First-principles data

Compound; Space group; System; Functional; Remark; Result; measured
La-Hg-Ga-Al compound LaHgGa2Al4; #123; -; PBEsol+D3; -; cell volume per atom 19.9 A^3/atom; -
Zr2PtSiGe; #87; lattice fixed to that of Ti2PtSiGe; DFT-r2SCAN; -; density of states within about 0.4 eV of the Fermi energy 0.379 states/eV per atom; -
silicon pyrophosphate; #176; under biaxial strain of +2% in the (0001) plane, other dimensions fixed; revTPSS; doubtful; mh* (harmonic average over directions) 1.826 m_0; -
ordered W0.75Mo0.25S2; #44; at a pressure of 4 GPa; r2SCAN+rVV10; -; cell volume per atom 16.9 A^3/atom; -
trimanganese silicide; #223; -; MACE-MPA-0 (machine-learned potential); without LO-TO splitting; highest phonon wavenumber at q = 0 (without LO–TO splitting) 291 cm^-1; -
cesium silver cadmium selenide CsAgCdSe2; #119; lattice fixed to that of CsAgCdTe2; RS-DDH; -; "calculated minimum direct band gap 1.595 eV; 50th-percentile optical transition energy 5.817 eV"; -
Ca2HfZr3Ir4; C222; -; MACE-MPA-0 (machine-learned potential); -; cell volume per atom 22.5 A^3/atom; -
Pt3SeS3Te2; #156; -; HSE06+D3(BJ); doubtful: it includes the strain energy of another functional's geometry; formation energy from the elements -0.42 eV atom⁻¹; -
Sc2Si4O11; #2; at a pressure of 3 GPa; r2SCAN+D3(BJ); -; "maximum distance from O to its first-shell neighbors 1.811 Å; (V − V0)/V0 -4.507 %"; -
Ni-Au-Cu-Bi compound Ni5AuCu4Bi2; #8; -; DFT-PBEsol; -; "density ρ 11.89 g/cc; mean nearest-neighbor separation 2.541 Å; lattice parameter a 14.31 Å; b-axis lattice constant 4.345 Å; cell parameter along the c axis 5.682 Å; β (conventional cell) 113.2 degrees"; -
cuprous ferrite; #12; biaxially strained by -1.2% in the (001) plane; MACE-MPA-0 (machine-learned potential); doubtful; cell volume per atom 11.6 A^3/atom; unstrained CuFeO2 (R-3m): volume 11.41 Å³/atom (diffraction)
indium telluride InTe2; #164; biaxially strained by +0.5% in the (10-10) plane; DFT-PBEsol; -; cell volume per atom 29.5 A^3/atom; -